We ran r2SCAN on Cs2ThF6 (P-62m) and found that its bulk modulus is 45 GPa.
When Sn2GeSiO8 (Pmmm) is calculated with PBEsol, the volume is 10.5 Å³/atom.
When spinel HgCr2S4 (-3% uniaxial strain along [110]) is calculated with r2SCAN, the largest spin moment on one atom is 3.034 μB. Measurements on unstrained HgCr2S4 (Fd-3m) find an ordered moment of 2.71 μB (for Cr, 4.2 K).
We ran r2SCAN+rVV10 on Ge2SeCTe5 (P3m1) (remark: doubtful: the average over energy may be far from the value at the Fermi level itself, and can even change the other way) and found that its density of states within about 0.2 eV of the Fermi level is 0.177 states/eV per atom.
When PbCdSe2 (R-3m) (at 1 GPa) is calculated with optB88-vdW, the volume is 26.4 Å³/atom.
We ran PBE on Er2MnC4 (Ibam) (remark: 4f levels left out) and found that its calculated gap between filled and empty bands at the mesh's k-points, which can be wider than the band gap (0 if under 0.1 eV) is 0.00 eV.
We ran PBEsol on LaAu2Si2 (I4/mmm) (-1.5% biaxial strain in the (001) plane) and found that its volume is 18.7 Å³/atom. In the lab, unstrained LaAu2Si2 (I4/mmm) shows a volume of 19.15 Å³/atom (diffraction).
We ran PET-MAD-S 1.6 (machine-learned potential) on Sn2Ge3S2Te3 (Cm) (-1.6% uniaxial strain along [010]) and found that its volume is 27.2 Å³/atom.
When W2MoSi6 (C222) is calculated with PBEsol, the lattice constant a is 4.576 Å, the lattice constant b is 7.933 Å, the lattice constant c is 6.594 Å, the density is 8.771 g/cm³, the mean distance to the nearest neighbour is 2.556 Å and the shortest distance from W to its first shell of neighbours is 2.571 Å.
When CdPbSSe (R3m) is calculated with PBE, the calculated band gap is 0.61 eV.
We ran HSEsol on La4N3F3 (P2/m) (-3% biaxial strain in the (001) plane) and found that its calculated band gap is 1.73 eV.
When Hg11Ga4P4Cl16 (C2/m) is calculated with LDA, the calculated band gap is 2.09 eV.
When AgAlTe2 (I-42d) (-0.8% biaxial strain in the (001) plane) is calculated with rev-vdW-DF2, the volume is 31.1 Å³/atom. As measured, unstrained AgAlTe2 (I-42d) has a volume of 29.31 Å³/atom (diffraction).
When Al3As2Sb (P3m1) (+1.5% uniaxial strain along [0001]) is calculated with r2SCAN+D3(BJ), the volume is 24.9 Å³/atom.
When Pt2Cu3Al5 (P4/mmm) is calculated with PBE, the volume is 14.0 Å³/atom.
When MgCdTe2 (I-42d) is calculated with WC (remark: doubtful: it includes the strain energy of another functional's geometry), the energy relative to the R3m structure is 1.00 meV/atom.
We ran PBE0 on wurtzite BP and found that its calculated smallest direct gap is 4.342 eV. Experimentally, BP (F-43m) has a smallest direct gap of 4.25 eV (film, photo- and electroreflectance).
We ran HSE06@PBE on NaBiO2 (P4mm) and found that its calculated band gap is 1.99 eV.
When SnS2 (Pa-3) is calculated with PBE, the bulk modulus is 72 GPa. Experimentally, SnS2 (P-3m1) has a bulk modulus of 27.9 GPa.
We ran MACE-MPA-0 (machine-learned potential) on Sn3Pb3Si2 (P3m1) and found that its volume is 33.6 Å³/atom.
We ran PBE+SOC on TaGe2 (I4/mmm) (on the lattice of WGe2) and found that its calculated band gap is 0.00 eV. In the lab, unstrained TaGe2 (C40, P6222) shows a band gap of 0 eV (a metal, no gap).
We ran LDA on Ni9Sn2Sb (I4/mmm) (remark: doubtful: it includes the strain energy of another functional's geometry) and found that its formation energy is -0.08 eV/atom.
When FeVAlO4 (Imma) is calculated with PBE+U, the volume is 10.7 Å³/atom.
We ran PBE on Nb5MoC3B3 (P3m1) (at 5 GPa) and found that its calculated band gap is 0.00 eV.
We ran PBEsol on sellaite (MgF2) (-3.6% biaxial strain in the (001) plane, other dimensions held) and found that its mean electronic relative permittivity is 2.014, its long-wavelength refractive index (mean over directions) is 1.419 and its birefringence (extraordinary less ordinary index) is 0.014. When unstrained MgF2 (P42/mnm) is measured, the refractive index is 1.39 (at 500 nm, wavelength approximate) and the size of the birefringence is 0.012 (single crystal, green light, optically positive). When unstrained MgF2 (rutile, P42/mnm) is measured, the electronic permittivity is 1.91.
We ran B3PW91 on SnSi3CGe3 (Cm) (-1.5% biaxial strain in the (001) plane) and found that its calculated smallest direct gap is 0.962 eV.
When HfTaCSi (R3m) is calculated with SevenNet-0 (machine-learned potential) (remark: without LO-TO splitting), the highest zone-center phonon is 510 cm-1.
We ran PBEsol on tetragonal perovskite PbVO3 (+2.25% biaxial strain in the (001) plane, other dimensions held) and found that its magnetic moment is 0.00 μB/atom.
When Mn3GaN (Pm-3m) is calculated with PBEsol, the density of states within about 0.2 eV of the Fermi level is 0.709 states/eV per atom, the spin polarisation near the Fermi level is -30.38 % and the largest spin moment on one atom is 0.973 μB. In the lab, it shows an ordered moment of 2.34 μB (cubic, for Mn, 4.2 K).
We ran MACE-MPA-0 (machine-learned potential) on CsRbPdHgI6 (P4/nmm) and found that its formation energy is -0.91 eV/atom.
When HfZrCSe (R3m) (+1.2% biaxial strain in the (0001) plane) is calculated with PBEsol (remark: doubtful), the mean Fermi velocity is 5.253 10⁵ m/s.
When ScAl3B2N6 (P3m1) is calculated with PBE, the hole mass (harmonic mean over directions) is 0.810 m_e.